Compound, Space group, Theory, Remark, Mean atomic volume [Å3/atom], experiment
rhombohedral bismuth telluride, "R-3m, rhombohedral", revTPSS, -, 34.9, volume = 33.95 Å³/atom (diffraction)
fluorite uranium dioxide, -, r2SCAN0, -, 13.6, volume = 13.63 Å³/atom (diffraction)
K3B6O10Cl (KBOC), "R3m, rhombohedral", r2SCANh, -, 12.9, "volume = 12.91 Å³/atom (293 K, diffraction)"
EuLi2GeS4, "I-42m, tetragonal", r2SCAN+rVV10, -, 20.2, -
hexagonal chromium disilicide, -, BLYP, -, 12.4, volume = 12.02 Å³/atom (diffraction)
PbCu2O2, C2/c, rVV10, -, 15.8, volume = 15.08 Å³/atom (diffraction)
ilmenite iron(II) titanate, -, HSE06, -, 10.5, volume = 10.53 Å³/atom (diffraction)
SnCdTl2Se4, "I-42m, tetragonal", PBEsol, -, 27.1, -
CdP4 (cadmium tetraphosphide), "P21/c, monoclinic", BEEF-vdW, -, 21.3, volume = 20.67 Å³/atom (diffraction)
Li2B4O7 (lithium tetraborate), "I41cd, tetragonal", "PET-MAD (a learned potential that was trained on r2SCAN), at its own relaxed structure and not DFT's", -, 9.0, volume = 8.89 Å³/atom (diffraction)
orthorhombic perovskite sodium manganese trifluoride, -, optB88-vdW, -, 12.7, volume = 12.76 Å³/atom (diffraction)
alpha-cadmium sulfate, -, SCAN, -, 12.1, volume = 12.12 Å³/atom (diffraction)
spinel tricobalt tetrasulfide, -, PBE0, -, 15.6, volume = 14.84 Å³/atom (diffraction)
Mn3Sm2Sb4S12, "C2/m, monoclinic", HSE06+D3, D3 may have made this false, 20.7, "volume = 22.05 Å³/atom (293 K, diffraction)"
Mg7Si4O14(OH)2, C2, "r2SCAN, at 300 K with vibrations", -, 9.4, Mg7Si4O14(OH)2 (Pmma): volume = 9.28 Å³/atom (diffraction)
ilmenite sodium bismuthate, "R-3, rhombohedral", LDA, -, 13.8, volume = 14.30 Å³/atom (diffraction)
Sb2O3, Fd-3m, "PET-MAD (a learned potential that was trained on r2SCAN), at its own relaxed structure and not DFT's", -, 18.1, volume = 17.17 Å³/atom (diffraction)
In3Pd2, "P-3m1, trigonal", rVV10, -, 21.2, -
C14 Laves phase NbFe2, P63/mmc, r2SCAN-L, -, 13.2, -
BaZnOS (barium zinc oxysulfide), "Cmcm, orthorhombic", rVV10, -, 20.0, "volume = 19.47 Å³/atom (240 K, diffraction)"
NaInO2 (sodium indate), "R-3m, rhombohedral", optB86b-vdW, -, 12.5, -
Cs3As (cesium arsenide), "P63cm, hexagonal", PBE+D3, -, 46.8, "volume = 46.77 Å³/atom (293 K, diffraction)"
GdMnO3, Pnma, r2SCAN+D3, -, 11.5, volume = 11.59 Å³/atom (diffraction)
Ti2GeC MAX phase, P63/mmc, revPBE, -, 13.7, -